First-principles data

At the HSE06 level, NaKRbSb in P6<sub>3</sub>mc, No. 186 shows a computed smallest direct gap of 0.859 eV.

According to OFR2, PdTe in R3m, No. 160 has a density of states within about 0.2 eV of the Fermi level of 0.442 states/eV per atom.

According to HSE06, Ni<sub>4</sub>Pt in I4/m, No. 87 (remark: doubtful: it relaxed to a cell whose proportions differ from the given one's by over 8%) has a volume of 12.4 Å³/atom.

At the r2SCAN level, HfAg<sub>3</sub>LiSe<sub>4</sub> in P-43m, No. 215 shows a static permittivity of 9.9.

At the MACE-MPA-0 (machine-learned potential) level, AlAu<sub>6</sub>Zr in P4/mmm, No. 123 shows a volume of 18.1 Å³/atom.

At the PBEsol level, InAl5P4Sb2 in P3m1 shows a volume of 23.7 Å³/atom.

According to r2SCAN, alpha-BeO (strained +6.75% in shear between [1-100] and [11-20]) has an energy relative to the unstrained cell of 16.39 meV/atom and a shear stress of 11.35 GPa.

According to PBEsol, InAg<sub>2</sub> in Cmcm, No. 63 (biaxially strained by -0.75% in the (001) plane) has a density of states within about 0.2 eV of the Fermi level of 0.280 states/eV per atom, an energy relative to the unstrained cell of 0.769 meV/atom and a mean in-plane stress, positive in tension of -0.976 GPa.

At the PBEsol level, SnAg<sub>2</sub>MgS<sub>4</sub> in I-4, No. 82 shows an energy of formation of -0.56 eV/atom.

According to r2SCAN, ordered Al<sub>1.5</sub>Ga<sub>0.5</sub>O<sub>3</sub> in Pc, No. 7 (uniaxial [010] strain of +2%) has a static permittivity of 12.9.

At the PET-OMat-S (machine-learned potential) level, NiNbSi in P6<sub>3</sub>mc, No. 186 shows a volume of 14.0 Å³/atom.

According to r2SCANh, Rb₂Ga₂SiGe in Amm2 has a volume of 29.5 Å³/atom.

According to LDA, NbWSe4 in P2/m has a density of states within about 0.2 eV of the Fermi level of 0.514 states/eV per atom.

According to PET-OMat-S (machine-learned potential), RhTa in P4/nmm, No. 129 (remark: without LO-TO splitting) has a top optical phonon of 197 cm-1.

At the HSE06 level, β-PbO2 in P42/mnm (-2.4% biaxial strain in the (100) plane) shows a computed smallest direct gap of 0.971 eV, an energy relative to the unstrained cell of 8.731 meV/atom and a mean in-plane stress, positive in tension of -4.351 GPa.

According to HISS+SOC, Y<sub>2</sub>La<sub>2</sub>Ba<sub>3</sub>O<sub>9</sub> in R3, No. 146 (remark: doubtful: it includes the strain energy of another functional's geometry) has an energy of mixing from Ba3Y4O9 and Ba3La4O9 in the R3 structure of -7.053 meV/atom.

According to SOGGA11, Au<sub>5</sub>Si in P-62m, No. 189 has a density of states within about 0.2 eV of the Fermi level of 0.328 states/eV per atom.

According to PBEsol, K<sub>2</sub>HOCl in P2<sub>1</sub>/m, No. 11 (uniaxial [001] strain of -1%) (remark: without LO-TO splitting) has a top optical phonon of 3649 cm-1.

According to HSE06, Ba2MnH7 in Cm has a lowest optical phonon at the zone centre (negative if imaginary) of 55.56 cm⁻¹.

At the HSE06 level, CdSr<sub>2</sub>PSb in Cmc2<sub>1</sub>, No. 36 shows a computed smallest direct gap of 1.003 eV.

At the PBEsol level, Lu2Si2O7 in C2/m shows a volume of 12.5 Å³/atom. Experimentally, it has a volume of 12.51 Å³/atom (293 K, diffraction).

At the r2SCAN level, VTiSi<sub>2</sub> in Pmn2<sub>1</sub>, No. 31 shows an energy of formation of -0.61 eV/atom.

At the DD-PBE0 level, fergusonite LaNbO4 in C2/c (+1.2% biaxial strain in the (001) plane) shows a computed smallest direct gap of 6.157 eV. Measurements on unstrained LaNbO4 (monoclinic fergusonite, C2/c) find a band gap of 4.35 eV (powder, UV-vis diffuse reflectance).

At the r2SCAN+SOC level, Ga<sub>2</sub>AuAgBa in Imm2, No. 44 shows a density of states within about 0.2 eV of the Fermi level of 0.353 states/eV per atom.